Computed values

Crystal, Symmetry, System, Method, Remark, Result, expt.
β-NaFeO₂, -, -, HSE06, -, highest magnetic moment on any atom 3.74 μB; μ_0M_s 0.00 T; energy by which FM order is favored over the best competing order -282 meV per magnetic atom, "ordered moment 4.2 μB (β, for Fe, 290 K); NaFeO2 (R-3m): saturation moment per atom 1.25 μB (in a saturating field, pulsed-field magnetization to 25 T)"
monoclinic S₂N₂, "P2₁/c, no. 14", -, evGW0 from r2SCAN, -, minimum direct band gap (evGW0) 5.13 eV, -
K2CeMnO4, P2/m, -, r2SCAN+U, -, heat of formation -2.46 eV/atom, -
NaCuSe2, Pnnm, (031) surface, r²SCAN, -, surface energy σ 0.29 J/m^2, -
W2Mn3Si, P63/mmc, -, r2SCAN+DMFT at 600 K with a fixed double counting, -, "spectral weight on magnetic ions normalised to the total at the poorer edge of the DMFT energy gap, assigned 0 if there is no gap or a broad band sets it 0.00 %", -
V2C, P-3m1, -, r²SCAN, -, heat of formation -0.56 eV/atom, V2C (phase not stated): formation enthalpy -147.4 kJ/mol
cubic LaGaO₃, -, -, r²SCAN, -, r2SCAN high-frequency relative permittivity 4.77, -
Bi2MoO6, Cmce, (130) surface, r²SCAN, -, surface energy σ 0.49 J/m^2, -
cubic MnCoRhGa, "F4̄3m, no. 216", -, "PBEsol+DMFT at 600 K with a fixed double counting, paramagnetic", -, band gap of the paramagnetic state from DMFT 0.0 eV; largest instantaneous local magnetic moment along one axis from DMFT 3.82 μB; long-time local moment from DMFT 3.67 μB, -
hexagonal KMo₃Te₃, "P6₃/m, no. 176", -, r²SCAN, -, shear modulus 19 GPa; Young's modulus 46 GPa, -
LiAg4F5, I4, -, r²SCAN, -, density ρ 6.94 g cm⁻³; decomposition energy (negative if stable) 20 meV/atom; cohesive energy 3.29 eV/atom, -
Mn5Ga2Si, I4/mmm, -, r²SCAN, the magnetic order is undecided, highest magnetic moment on any atom 3.53 μB; μ_0M_s 0.76 T; abs(P(EF)) 20 %; energy by which FM order is favored over the best competing order -59 meV per magnetic atom, -
AgCd2InSe4, I-42m, -, the RPA on the volume (on r2SCAN's orbitals), -, RPA equilibrium volume 28.02 Å³ per atom, -
orthorhombic ordered Mg₀.₅Hg₀.₅Se, "Pmn2₁, no. 31", -, r2SCAN+rVV10, -, bulk modulus B 51 GPa, -
trigonal Li₂BaTe₂, "P3̄m1, no. 164", -, r²SCAN, -, heat of formation -1.55 eV/atom, -
Fe5GaAl4, P4/mmm, no spin, r²SCAN, -, computed E_gap 0.00 eV, -
tetragonal CaNi₂As₂, "I4/mmm, no. 139", -, r²SCAN, -, bulk modulus B 93 GPa, -
cubic Zr₂ReIn, "Fm3̄m, no. 225", -, r²SCAN, -, bulk modulus B 152 GPa, -
Ni2In-type Zr₂Al, -, -, r²SCAN, -, computed E_gap 0.00 eV, "Zr2Al (phase not stated): band gap 0 eV (metallic, no gap)"
tetragonal ScIr₂B₂(105) slab, "I4/mmm, no. 139", -, r²SCAN, -, work function 3.80 eV, -
tetragonal MgGa₂S₄(110) slab, "I4̄, no. 82", -, r2SCAN+rVV10, -, surface energy σ 0.75 J/m^2, -
monoclinic C₁₂N₂Br₂F₈, "P2₁/c, no. 14", -, G0W0@r2SCAN (with r2SCAN's spin-orbit coupling added), -, "computed minimum direct band gap (G0W0+SOC) 4.17 eV; computed Eg,dir − Eg (G0W0+SOC) 0.07 eV", -
orthorhombic NaB₃S₅, "Pna2₁, no. 33", -, diffusion Monte Carlo on cohesion (with LDA's fixed nodes), -, DMC atomization energy per atom 4.47 eV/atom, -
Sb8Se9S3, P-1, -, HSE06, -, computed E_gap 1.48 eV, -